Within DFT-PBEsol, BaSrMg₄Bi₄ in #164 (ε_[11̄00] = -1.2%, uniaxial) is found to have a CBM effective mass of 0.03 m₀.
Within DFT-PBE, TiSnPt₂S₈ in #12 is found to have an a of 11.87 Å, a lattice parameter b of 7.211 Å, a unit-cell edge length c of 7.235 Å, a theoretical density of 5.211 g cm⁻³, a mean distance to the closest neighbouring atom of 2.428 Å and an angle β between the conventional lattice vectors a and c of 123.2 degrees.
ordered In₀.₇₅Ga₀.₂₅Se in #156 ((101̄0)-plane biaxial strain: +2%) was studied in MACE-MPA-0+D3(BJ) (machine-learned potential), where its mean atomic volume equals 29.7 Å^3/atom.
Within DFT-r2SCAN, VPtS₂Se₂ in #156 (in the SnPtS₂Se₂ lattice) is found to have a calculated band gap of 0.00 eV.
ordered Cd₀.₅Hg₀.₅S in #156 (ε_[0001] = -1%, uniaxial) was studied in DFT-PBEsol (remark: without LO-TO splitting), where its highest-frequency Γ mode without LO–TO splitting equals 292 cm^-1.
Within DFT-PBEsol, TiSi₃O₈ in #71 (remark: doubtful: it includes the strain energy of another functional's geometry) is found to have a formation energy from the elements of -2.75 eV atom⁻¹.
Fe in #139 ((001)-plane biaxial strain: +0.8%) was studied in DFT-r2SCAN, where its mean atomic volume equals 11.5 Å^3/atom. In the lab, unstrained Fe (Im-3m) shows a volume of 11.84 Å³/atom (diffraction).
ZnTe in F-43m (+1.2% biaxial strain in the (001) plane) was studied in PET-OMAD-S (machine-learned potential), where its mean atomic volume equals 28.3 Å^3/atom. As measured, unstrained ZnTe (F-43m) has a volume of 28.22 Å³/atom (diffraction).
Within DFT-r2SCAN, Ruddlesden-Popper Ba₂PbO₄ in #139 is found to have a mean atomic volume of 18.1 Å^3/atom. As measured, Ba2PbO4 (I4/mmm) has a volume of 17.44 Å³/atom (diffraction).
A 2D form of GeSe (under an in-plane biaxial strain of +1%) was studied in PET-OMAD-S (machine-learned potential), where its strain energy equals 1.579 meV atom⁻¹ and its average in-plane stress (tensile positive) equals 0.611 N/m.
Within DFT-PBE, K2CuF4 in C2/m (on the lattice of K2AgF4) is found to have a largest on-site spin moment of 0.686 Bohr magnetons.
Within DFT-PBE, NaSmS₂ in #123 ((001)-plane biaxial strain: -1.6%) is found to have a net magnetic moment μ of 1.25 μB/atom.